Relaxed structures from a DFT study of interstitial Fe in SnO2 (P42/mnm)

They can include metastable forms, forms that only their symmetry keeps from distorting, and reference structures, such as a clean host or a free molecule. Many lattices were held, and may come from another functional.

A supercell with the defect (1 Fe, 48 O and 24 Sn atoms, charge +2, net moment 4 μB), relaxed in r2SCAN:
73
Lattice="9.5296 0 0 0 9.5296 0 0 0 9.6208" pbc="T T T"
O 6.243 1.44 0
O 8.051 8.089 0
O 3.24 3.388 0.095
O 1.525 6.14 0.096
O 3.865 0.849 1.603
O 8.629 0.954 1.603
Sn 2.352 2.132 1.603
Sn 7.153 2.359 1.603
O 0.781 3.737 1.603
O 5.696 3.815 1.604
Fe 2.382 4.765 1.603
O 8.598 5.714 1.603
O 3.984 5.792 1.604
Sn 7.141 7.17 1.604
Sn 2.413 7.397 1.604
O 5.666 8.575 1.604
O 0.9 8.68 1.604
O 3.24 3.389 3.111
O 1.524 6.141 3.111
Sn 9.482 0.005 3.234
O 1.458 1.419 3.249
O 6.243 1.44 3.207
O 8.01 3.321 3.221
Sn 4.893 4.74 3.247
Sn 9.401 4.788 3.246
O 6.285 6.208 3.221
O 3.307 8.11 3.25
O 8.051 8.089 3.207
Sn 4.812 9.524 3.234
O 8.626 0.93 4.833
O 3.856 0.983 4.788
Sn 7.15 2.349 4.832
Sn 2.379 2.418 4.812
O 0.9 3.849 4.776
O 5.678 3.789 4.844
O 3.865 5.68 4.776
O 8.616 5.74 4.844
Sn 2.385 7.111 4.813
Sn 7.145 7.18 4.832
O 0.908 8.546 4.788
O 5.668 8.599 4.833
Sn 4.719 0.021 6.414
O 6.223 1.426 6.414
O 1.48 1.457 6.414
O 8.07 3.31 6.414
O 3.272 3.36 6.414
Sn 0.005 4.748 6.414
Sn 4.76 4.781 6.414
O 1.493 6.17 6.414
O 6.224 6.219 6.414
O 3.284 8.072 6.414
O 8.071 8.103 6.414
Sn 0.045 9.508 6.414
O 8.626 0.93 7.995
O 3.856 0.983 8.039
Sn 7.15 2.349 7.995
Sn 2.379 2.418 8.015
O 5.678 3.789 7.983
O 8.616 5.74 7.983
Sn 2.385 7.111 8.015
Sn 7.144 7.18 7.995
O 0.908 8.546 8.04
O 5.668 8.599 7.995
O 0.9 3.849 8.051
O 3.865 5.68 8.051
Sn 9.482 0.005 9.594
O 1.458 1.419 9.578
O 8.009 3.321 9.606
Sn 4.893 4.74 9.581
Sn 9.401 4.788 9.581
O 6.285 6.208 9.606
O 3.307 8.11 9.579
Sn 4.812 9.524 9.594

A supercell with the defect (1 Fe, 128 O and 64 Sn atoms, charge +2, net moment 4 μB), relaxed in r2SCAN:
193
Lattice="-9.5296 -9.5296 0 9.5296 -9.5296 0 0 -9.5296 12.8278" pbc="T T T"
O -1.464 -10.986 -0.001
O 8.062 -10.977 0.005
O -3.3 -8.072 -0.001
O 6.233 -8.082 0.005
O 3.309 -6.233 0.009
Sn 0.005 -4.762 0.002
Sn 4.761 -4.767 0.002
O 1.456 -3.296 0.009
O 3.242 -15.663 0.095
O 1.523 -12.925 0.094
O -0.9 -18.107 1.604
Sn 2.354 -16.93 1.604
Sn -2.395 -16.683 1.604
O 0.787 -15.321 1.604
O -3.841 -15.223 1.604
Fe 2.382 -14.294 1.604
O -5.679 -13.358 1.604
O -0.936 -13.358 1.604
O 3.978 -13.266 1.604
Sn -7.139 -11.905 1.604
Sn -2.402 -11.9 1.604
Sn 7.16 -11.905 1.604
Sn 2.411 -11.658 1.604
O -3.836 -10.455 1.604
O 5.665 -10.481 1.604
O -8.576 -10.407 1.604
O 0.871 -10.422 1.604
O 3.812 -8.651 1.604
O -5.636 -8.636 1.604
O -0.928 -8.603 1.604
Sn -2.363 -7.158 1.604
Sn 2.375 -7.153 1.604
O -3.829 -5.7 1.604
O 0.914 -5.7 1.604
O -0.923 -3.836 1.604
O 3.242 -15.663 3.113
O 1.523 -12.925 3.113
Sn -0.022 -19.074 3.218
O -3.297 -17.611 3.203
O -1.5 -15.751 3.218
Sn -4.769 -14.297 3.206
O -8.073 -12.825 3.199
O -3.293 -12.846 3.213
O 6.265 -12.837 3.218
O -6.221 -10.971 3.21
O -1.464 -10.986 3.209
O 8.062 -10.977 3.203
Sn -4.737 -9.548 3.227
Sn -0.027 -9.51 3.227
Sn 4.786 -9.514 3.218
O -3.3 -8.072 3.209
O 1.456 -8.088 3.209
O -1.472 -6.212 3.214
O 3.309 -6.233 3.199
Sn 0.004 -4.762 3.206
O 1.457 -17.623 3.252
Sn -0.127 -14.275 3.253
Sn 4.892 -14.313 3.253
O 3.308 -10.964 3.252
O 0.912 -19.989 4.812
O -0.929 -18.128 4.81
O 3.855 -18.082 4.789
Sn -2.403 -16.691 4.828
Sn 2.384 -16.637 4.822
O 5.688 -15.257 4.846
O -3.848 -15.229 4.808
O 0.91 -15.195 4.788
O -5.688 -13.364 4.804
O 3.855 -13.393 4.788
O 8.613 -13.359 4.808
O -0.923 -13.33 4.846
Sn 2.381 -11.951 4.822
Sn -7.149 -11.911 4.808
Sn -2.399 -11.895 4.823
Sn 7.168 -11.896 4.828
O 0.91 -10.505 4.789
O 5.693 -10.46 4.81
O -3.845 -10.445 4.829
O -0.919 -8.613 4.829
O 3.852 -8.598 4.812
Sn -2.365 -7.163 4.823
Sn 2.385 -7.148 4.808
O 0.923 -5.694 4.804
O -1.456 -20.504 6.426
O 3.3 -20.497 6.403
Sn 0.005 -19.049 6.417
Sn 4.75 -19.039 6.421
O -3.308 -17.613 6.426
O 1.46 -17.586 6.406
O -1.459 -15.75 6.41
O -6.23 -15.748 6.412
O 3.296 -15.727 6.419
O 8.074 -15.748 6.414
Sn -4.768 -14.297 6.406
Sn -0.002 -14.301 6.439
Sn 4.767 -14.286 6.439
O 1.468 -12.861 6.42
O -8.064 -12.84 6.412
O -3.308 -12.84 6.413
O 6.224 -12.837 6.41
O -1.461 -10.981 6.418
O 3.305 -11.002 6.406
Sn 0.015 -9.549 6.42
Sn 4.759 -9.539 6.417
O -3.303 -8.078 6.418
O 1.465 -8.09 6.403
Sn 0.003 -4.761 6.406
O -0.924 -22.894 8.01
Sn -2.388 -21.439 8.02
Sn 2.389 -21.439 8.008
O -3.855 -19.99 8.022
O 0.935 -19.987 8.013
O -5.699 -18.13 8.013
O -0.909 -18.128 8.021
O 3.83 -18.13 8.023
Sn -7.154 -16.679 8.007
Sn -2.376 -16.678 8.02
Sn 2.376 -16.678 8.028
Sn 7.153 -16.678 8.015
O -8.609 -15.228 8.007
O -3.84 -15.223 8.01
O 0.92 -15.228 8.028
O 5.689 -15.223 8.026
O -5.685 -13.36 8.007
O -0.924 -13.364 8.026
O 3.845 -13.36 8.028
Sn -2.388 -11.909 8.015
Sn 2.389 -11.909 8.028
O -3.855 -10.46 8.014
O 0.935 -10.458 8.022
O -0.909 -8.598 8.014
Sn -0.002 -23.831 9.596
O -3.309 -22.37 9.622
O 1.469 -22.391 9.616
O -1.461 -20.51 9.617
O 3.305 -20.532 9.63
Sn 0.015 -19.079 9.615
Sn 4.76 -19.068 9.619
Sn -4.779 -19.039 9.615
O -8.069 -17.585 9.63
O -3.304 -17.607 9.617
O 1.465 -17.62 9.633
O 6.221 -17.613 9.609
O 8.071 -15.75 9.626
O -6.233 -15.727 9.616
O -1.456 -15.748 9.622
O 3.3 -15.748 9.624
Sn -4.762 -14.286 9.596
Sn 0.003 -14.291 9.63
Sn 4.762 -14.297 9.63
O -3.305 -12.837 9.626
O 1.465 -12.84 9.624
O -1.456 -10.974 9.609
O 3.3 -10.968 9.633
Sn 0.006 -9.519 9.619
O 0.91 -24.725 11.247
O -0.923 -22.86 11.189
O 3.855 -22.922 11.247
Sn 2.381 -21.48 11.213
Sn -2.399 -21.424 11.212
O -3.845 -19.975 11.207
O 0.91 -20.035 11.246
O 5.694 -19.989 11.225
O -5.674 -18.082 11.246
O -0.919 -18.142 11.206
O 3.853 -18.128 11.223
O 8.601 -18.128 11.225
Sn -2.365 -16.693 11.212
Sn 2.385 -16.677 11.228
Sn 7.126 -16.691 11.207
Sn -7.145 -16.637 11.213
O -3.841 -15.257 11.19
O 0.923 -15.223 11.232
O 5.682 -15.229 11.228
O -0.917 -13.359 11.228
O 3.842 -13.364 11.232
Sn -2.361 -11.896 11.207
Sn 2.38 -11.911 11.228
O 0.913 -10.46 11.223
O -1.5 -25.28 12.817
Sn -0.127 -23.805 12.782
O -3.292 -22.376 12.822
O -6.221 -20.5 12.826
O 3.308 -20.494 12.784
Sn -4.737 -19.078 12.809
Sn -0.028 -19.039 12.809
Sn 4.787 -19.043 12.817
O -8.072 -17.623 12.784
O 1.456 -17.617 12.826
O -1.472 -15.742 12.822
Sn -4.637 -14.313 12.782
O -3.264 -12.837 12.817
Sn -0.021 -9.545 12.817

A supercell with the defect (1 Fe, 48 O and 24 Sn atoms, charge +2, net moment 4 μB), relaxed in HSE06:
73
Lattice="9.5124 0 0 0 9.5124 0 0 0 9.5805" pbc="T T T"
O 6.23 1.443 0.002
O 8.039 8.072 0.002
O 3.233 3.375 0.105
O 1.524 6.139 0.104
O 3.854 0.842 1.597
O 8.608 0.95 1.598
Sn 2.344 2.12 1.598
Sn 7.14 2.358 1.598
O 0.772 3.72 1.598
O 5.686 3.815 1.598
Fe 2.378 4.758 1.598
O 8.583 5.7 1.598
O 3.985 5.795 1.597
Sn 7.129 7.157 1.598
Sn 2.413 7.395 1.598
O 5.661 8.565 1.598
O 0.903 8.673 1.598
O 3.233 3.376 3.091
O 1.523 6.14 3.091
Sn 9.462 0.006 3.221
O 1.455 1.417 3.238
O 6.23 1.443 3.194
O 7.995 3.314 3.21
Sn 4.882 4.74 3.231
Sn 9.387 4.775 3.231
O 6.275 6.201 3.21
O 3.302 8.098 3.239
O 8.039 8.072 3.194
Sn 4.807 9.509 3.221
O 8.607 0.927 4.814
O 3.85 0.98 4.77
Sn 7.135 2.348 4.813
Sn 2.377 2.415 4.792
O 0.903 3.847 4.758
O 5.665 3.79 4.821
O 3.854 5.669 4.758
O 8.604 5.726 4.821
Sn 2.38 7.101 4.792
Sn 7.135 7.167 4.813
O 0.907 8.535 4.77
O 5.662 8.588 4.814
Sn 4.711 0.022 6.388
O 6.209 1.431 6.388
O 1.477 1.459 6.388
O 8.056 3.305 6.388
O 3.268 3.35 6.388
Sn 0.006 4.741 6.388
Sn 4.751 4.774 6.388
O 1.489 6.165 6.388
O 6.213 6.21 6.388
O 3.28 8.056 6.388
O 8.06 8.084 6.388
Sn 0.045 9.493 6.388
O 8.607 0.927 7.962
O 3.85 0.98 8.006
Sn 7.135 2.348 7.963
Sn 2.377 2.414 7.984
O 0.903 3.846 8.018
O 5.665 3.79 7.955
O 3.854 5.668 8.018
O 8.604 5.726 7.955
Sn 2.38 7.101 7.984
Sn 7.135 7.167 7.963
O 0.907 8.535 8.006
O 5.662 8.588 7.962
O 1.455 1.417 9.537
Sn 4.882 4.74 9.545
Sn 9.387 4.775 9.545
O 3.302 8.098 9.537
Sn 9.462 0.006 9.554
O 7.995 3.315 9.566
O 6.275 6.201 9.566
Sn 4.807 9.509 9.554

A supercell with the defect (1 Fe, 48 O and 24 Sn atoms, charge +2, net moment 4 μB), relaxed in PBEsol:
73
Lattice="9.5435 0 0 0 9.5435 0 0 0 9.6478" pbc="T T T"
O 6.259 1.44 0
O 8.056 8.106 0
O 3.233 3.412 0.099
O 1.541 6.131 0.101
O 3.878 0.856 1.609
O 8.65 0.959 1.608
Sn 2.359 2.139 1.608
Sn 7.165 2.36 1.609
O 0.786 3.757 1.608
O 5.702 3.815 1.609
Fe 2.386 4.773 1.609
O 8.613 5.731 1.609
O 3.986 5.789 1.61
Sn 7.151 7.186 1.609
Sn 2.414 7.407 1.61
O 5.665 8.587 1.609
O 0.895 8.691 1.608
O 3.231 3.415 3.117
O 1.539 6.134 3.118
Sn 9.497 0.007 3.244
O 6.26 1.44 3.218
O 8.019 3.327 3.229
O 6.298 6.218 3.23
O 8.057 8.106 3.218
Sn 4.819 9.539 3.244
O 1.464 1.426 3.257
Sn 4.907 4.744 3.259
Sn 9.409 4.803 3.258
O 3.308 8.12 3.259
O 8.649 0.934 4.85
O 3.866 0.991 4.8
Sn 2.381 2.429 4.827
Sn 7.164 2.351 4.847
O 0.894 3.858 4.79
O 3.878 5.689 4.792
Sn 2.391 7.118 4.828
Sn 7.153 7.196 4.848
O 0.907 8.556 4.799
O 5.667 8.612 4.85
O 5.684 3.789 4.861
O 8.631 5.756 4.861
Sn 4.72 0.028 6.433
O 6.238 1.426 6.433
O 1.49 1.46 6.432
O 8.078 3.316 6.433
O 3.272 3.37 6.433
Sn 0.004 4.756 6.432
Sn 4.769 4.79 6.433
O 1.501 6.176 6.433
O 6.238 6.23 6.433
O 3.283 8.086 6.433
O 8.078 8.12 6.433
Sn 0.052 9.519 6.433
O 8.649 0.934 8.016
Sn 2.381 2.428 8.038
Sn 7.163 2.35 8.018
O 5.685 3.79 8.004
O 8.632 5.757 8.004
Sn 2.391 7.117 8.039
Sn 7.152 7.195 8.018
O 5.667 8.612 8.016
O 3.865 0.991 8.066
O 0.894 3.857 8.074
O 3.878 5.688 8.076
O 0.907 8.555 8.066
Sn 9.497 0.007 9.621
O 1.464 1.426 9.607
O 8.018 3.328 9.636
Sn 4.906 4.743 9.608
Sn 9.409 4.802 9.607
O 6.297 6.219 9.636
O 3.308 8.12 9.608
Sn 4.819 9.539 9.622
